Computed values

r²SCAN+rVV10 run on Sc3SbTe2 [No. 71] finished: bulk modulus = 69 GPa
r²SCAN+rVV10 run on RbF [Pm-3m] finished: bulk modulus = 41 GPa; vs experimental value: RbF (rock salt, Fm-3m): bulk modulus 27.72 GPa (295 K, adiabatic, from single-crystal constants, ultrasonic pulse)
r²SCAN run on Pd5Sr [No. 191] finished: bulk modulus = 121 GPa
r²SCAN run on BaCa3O8 [No. 13] finished: bulk modulus = 92 GPa
GGA-PBEsol run on Ti2GaAl4Ge [Cmmm] finished: bulk modulus = 115 GPa
r²SCAN run on Ti3SrO7 [No. 11] finished: bulk modulus = 143 GPa
r²SCAN run on Hf5Sc18SrN24 [No. 139] finished: bulk modulus = 219 GPa
r²SCAN run on Mn3Al [Fm-3m] finished: bulk modulus = 91 GPa
r²SCAN+rVV10 run on WSiO5 [No. 15] finished: bulk modulus = 88 GPa
r²SCAN+rVV10 run on SrHfB2O6 [No. 163] finished: bulk modulus = 117 GPa
r²SCAN+D4 run on W12Po2Se11S11 [No. 8] finished: bulk modulus = 50 GPa
r²SCAN run on Al7Ag15GdLiB8O32 [No. 1] finished: bulk modulus = 147 GPa
r²SCAN run on SnRaO3 [No. 221] finished: bulk modulus = 152 GPa
r²SCAN run on BeCdS2 [No. 122] finished: bulk modulus = 77 GPa
r²SCAN run on AgNbO3 [R3c] finished: bulk modulus = 146 GPa
r²SCAN+rVV10 run on Ir8As8Te3Se5 [No. 146] finished: bulk modulus = 166 GPa
r²SCAN run on Cu6LiO8 [No. 7] finished: bulk modulus = 77 GPa
r²SCAN run on BeZr2B3 [No. 148] finished: bulk modulus = 207 GPa
r²SCAN run on GaInO3 [No. 33] finished: bulk modulus = 144 GPa
r²SCAN run on SnRu2Lu2 [No. 15] finished: bulk modulus = 115 GPa
GGA-PBEsol run on δ3-MoN finished: bulk modulus = 367 GPa; vs experimental value: bulk modulus 345 GPa (powder, synchrotron X-ray diffraction in a diamond anvil cell)
r²SCAN run on TiAlPrBaO6 [No. 99] finished: bulk modulus = 191 GPa
r²SCAN+rVV10 run on Zr4HfSc7Ba4AsS23 [No. 1] finished: bulk modulus = 46 GPa
r²SCAN run on TcWNb10Bi4O36 [No. 2] finished: bulk modulus = 98 GPa